DFT results

beta-InSe (P63/mmc), sheet, 1 layer | HSE06+D3(BJ)-ATM | calculated direct band gap 2.538 eV; vs experiment: bulk InSe (P63/mmc): band gap 1.34 eV (single crystal, 17 K, optical absorption edge)
(112̄0) MgZn₂S₂Se surface (P3m1, No. 156), 3.9 Å thick film | PBE0@PBE | calculated direct band gap 4.622 eV
Ga2AlNP2 (Imm2), (100) surface, 7.2 Å film | PW91 | calculated direct band gap 0.477 eV
(100) Mg₂SnSiN₄ surface (I4̄, No. 82), 4.7 Å thick film | HSE06@PBE | calculated direct band gap 1.738 eV
Pb6SeTe5 (P-3m1), (10-10) surface, 7.8 Å film | DFT-r2SCAN | calculated direct band gap 0.885 eV
InGaS₂ (R3m, No. 160), 2D sheet, 1-layer slab | DFT-PBEsol | calculated direct band gap 1.977 eV
SnSO4 (Pnma), sheet, 1 layer | DFT (LDA) | calculated direct band gap 4.227 eV
AuAlSe₂ (Pmn2₁, No. 31), 2D sheet, 1-layer slab | HSE06@PBE | calculated direct band gap 1.543 eV